Computed values

formula & symmetry & system & method & remark & result & experiment \\
\hline
CsTlPb2Cl6 & No. 146 & - & PET-MAD-S 1.6 (machine-learned potential) & - & formation energy -1.6 eV atom⁻¹ & - \\
Mg2CdZnO4 & No. 121 & - & MACE-MPA-0+D3(BJ) (machine-learned potential) & - & min. optical phonon freq. at Γ (imag. as negative) 121.4 cm-1 & - \\
MgCdHg3S5 & No. 160 & -4.5% biaxial strain in the (10-10) plane & r2SCAN+SOC & - & calculated lowest direct bandgap 0.368 eV & - \\
B2AsSb & No. 160 & - & LDA & - & volume 15 A^3/atom & - \\
K3Au2Br & No. 123 & - & PBEsol & without LO-TO splitting & ω_max(Γ) 148 cm-1 & - \\
LaScPt2Zn & No. 119 & +3% biaxial strain in the (001) plane & WC & - & average DOS within approximately ±0.2 eV of the Fermi level 0.760 states/eV per atom & - \\
Hf2VCN2 & No. 8 & on the lattice of Nb2VCN2 & BLYP & - & average DOS within approximately ±0.2 eV of the Fermi level 0.664 states/eV per atom & - \\
Hf3SnO8 & No. 121 & - & CHGNet 0.3.0 (machine-learned potential) & - & volume 11 A^3/atom & - \\
Mg5Se2STe2 & No. 8 & - & r2SCAN & - & average distance from Se to its 4 nearest neighbors 2.591 Å; average distance from S to its 4 nearest neighbors 2.495 Å & - \\
WRuPtPd & Pmmm & - & HSE06 & - & volume 15 A^3/atom & - \\
Pt7Ni2 & No. 162 & +2.4% biaxial strain in the (11-20) plane, other dimensions held & EV93 & - & average DOS within approximately ±0.2 eV of the Fermi level 1.431 states/eV per atom; spin polarization near the Fermi level -48.17 %; maximum atom-resolved spin moment 1.040 Bohr magnetons & - \\
AgP2 & P21/c & +1% biaxial strain in the (100) plane & PBEsol & - & min. optical phonon freq. at Γ (imag. as negative) 56.59 cm-1; average κ_L at 300 K 1.383 W m⁻¹ K⁻¹; orientation-averaged phonon thermal conductivity at 300 K for isotopically pure material 1.384 W m⁻¹ K⁻¹ & unstrained AgP2 (P21/c): thermal conductivity = 1.2 W/(m K) (polycrystal, 295 K, less the electrons' part, lattice part of the measured thermal conductivity) \\